Task: estimate the revPBE+D3(BJ) result for rock-salt SrTe (Fm-3m).
Answer: volume 35.6 Å³ per atom

Q: What does DFT-PBE give for cubic Sn2Ir (Fm-3m) (remark: doubtful)?
A: The mean Fermi velocity is 7.284 10⁵ m/s.

Task: estimate the DFT-r2SCAN result for tetragonal AlGa2P2Sb (I-4m2).
Answer: volume 23.0 Å³ per atom

Task: estimate the RPBE result for hexagonal SrSi2 (P6/mmm).
Answer: volume 23.8 Å³ per atom
Experiment gives SrSi2 (P4332) a volume of 23.26 Å³/atom (diffraction).

Task: estimate the DFT-r2SCAN result for cubic SnMg2 (ε_biax = +3% in the (001) plane, all other strains zero) (remark: without LO-TO splitting).
Answer: highest zone-center phonon frequency 218 cm⁻¹
When unstrained SnMg2 (antifluorite, Fm-3m) is measured, the highest zone-centre phonon is 221 cm⁻¹ (ceramic, 300 K, Raman spectroscopy).

Q: What does LDA+SOC give for MgCdSe2 (P3m1)?
A: The mean electron effective mass is 0.12 electron masses.

Q: What does PBE+D3 give for CsAu2 (P6/mmm)?
A: The density of states within about 0.2 eV of the Fermi level is 0.214 states/eV per atom.

Q: What does rev-vdW-DF2 give for ThCr2Si2-type ScCo2Si2?
A: The volume is 13.5 Å³ per atom.

Q: What does DFT-PBEsol give for trigonal ordered Ga0.5Al0.5As (P3m1) (under uniaxial strain of +3.6% in the [0001] direction, other dimensions fixed)?
A: The energy relative to the unstrained cell is 13.08 meV/atom and the uniaxial stress, positive in tension is 4.942 GPa.

Q: What does PET-OMat-S (machine-learned potential) give for rock-salt MgS (ε_biax = +1% in the (001) plane)?
A: The energy relative to the unstrained cell is 1.601 meV/atom and the mean in-plane stress, positive in tension is 1.415 GPa.

Task: estimate the DFT-PBEsol result for fcc Ca (under 1.5 GPa pressure).
Answer: bulk modulus 22 GPa
Experiment gives Ca (Fm-3m) at ambient pressure a bulk modulus of 18.4 GPa (0 K).

Task: estimate the DFT-PBEsol result for CuSn3 (P4/mmm) (remark: doubtful).
Answer: mean Fermi velocity 10.87 10⁵ m/s

Q: What does DFT-PBEsol give for delafossite GaCuO2?
A: The elastic constant C44 is 29.83 GPa, the Poisson's ratio (Hill average) is 0.336, the longitudinal speed of sound in a polycrystal is 6.297 km/s, the transverse speed of sound in a polycrystal is 3.129 km/s and the elastic Debye temperature is 470.9 K.

Task: estimate the DFT-PBEsol result for trigonal ordered Hg0.5Zn0.5Te (P3m1).
Answer: bulk modulus 45 GPa

Q: What does PET-OMAD-S (machine-learned potential) give for γ-AlTi (ε_biax = -1.5% in the (001) plane) (remark: without LO-TO splitting)?
A: The highest zone-center phonon frequency is 301 cm⁻¹.

Task: estimate the PET-OMAD-S (machine-learned potential) result for tetragonal Pd2CaSi2 (I4/mmm).
Answer: shear modulus (Hill average) 41.98 GPa, Young's modulus (Hill average) 111.6 GPa, elastic constant C11 159.5 GPa, elastic constant C12 58.15 GPa, elastic constant C13 95.20 GPa and elastic constant C33 179.4 GPa

Task: estimate the PET-MAD-S 1.6 (machine-learned potential) result for wurtzite GaN (P63mc) (at 4 GPa).
Answer: volume 11.1 Å³ per atom
When GaN (P63mc) at ambient pressure is measured, the volume is 11.52 Å³/atom (diffraction).

Q: What does DFT (LDA) give for MgZn2-type Mg2Ba?
A: The volume is 30.9 Å³ per atom.
In experiments on it, the volume is 34.16 Å³/atom (diffraction).

Task: estimate the DFT-PBEsol result for α-KHF2 (I4/mcm).
Answer: computed smallest direct gap 7.153 eV

Q: What does PET-OMat-S (machine-learned potential) give for half-Heusler BiNiY?
A: The volume is 22.8 Å³ per atom.

Task: estimate the DFT-PBEsol result for cubic Ti4CN3 (Pm-3m) (remark: without LO-TO splitting).
Answer: highest zone-center phonon frequency 625 cm⁻¹

Task: estimate the DFT-PBEsol result for trigonal CuScS2 (P3m1).
Answer: lowest optical phonon at the zone centre (negative if imaginary) 107.3 cm⁻¹, mean lattice thermal conductivity at 300 K 5.324 W/(m K), lattice thermal conductivity across the c axis at 300 K 5.865 W/(m K), lattice thermal conductivity along the c axis at 300 K 4.243 W/(m K) and mean lattice thermal conductivity at 300 K with a single isotope of each element 5.348 W/(m K)

Q: What does DFT-PBE give for A15 Mo3Ge (Pm-3n)?
A: The volume is 15.2 Å³ per atom.

Task: estimate the PET-OMAD-S (machine-learned potential) result for defect chalcopyrite Ga2CdS4 (I-4) (under 3 GPa pressure).
Answer: bulk modulus 52 GPa

Task: estimate the DFT-PBEsol result for hcp Mg (P63/mmc) (under 8 GPa pressure).
Answer: resistivity at 300 K 2.9 μΩ cm
As measured, Mg (hcp, P63/mmc) at ambient pressure has a resistivity of 4.5 μΩ cm (293 K).

Task: estimate the DFT-PBEsol result for tetragonal W2Ta (I4/mmm) (remark: without LO-TO splitting).
Answer: highest zone-center phonon frequency 210 cm⁻¹

Q: What does PET-OMAD-S (machine-learned potential) give for trigonal Mg2SrN2 (P-3m1)?
A: The volume is 14.2 Å³ per atom.

Q: What does DFT-r2SCAN give for hexagonal Ga2Sr (P6/mmm)?
A: The formation energy is -0.60 eV per atom.

Task: estimate the MACE-MPA-0 (machine-learned potential) result for trigonal Sn2CaGe2 (P-3m1).
Answer: formation energy -0.17 eV per atom

Q: What does MS2 give for wurtzite CdS (ε_biax = +1.5% in the (0001) plane)?
A: The volume is 25.8 Å³ per atom.
Experiment gives unstrained CdS (P63mc) a volume of 25.12 Å³/atom (diffraction).

Q: What does SCAN give for AlB2-type NbB2?
A: The formation energy is -0.72 eV per atom.
Experimentally, NbB2 (P6/mmm) has a formation enthalpy of -255.9 kJ/mol (298 K, fluorine bomb calorimetry).

Q: What does HSEsol give for PbFCl-type CaFCl?
A: The computed smallest direct gap is 7.131 eV.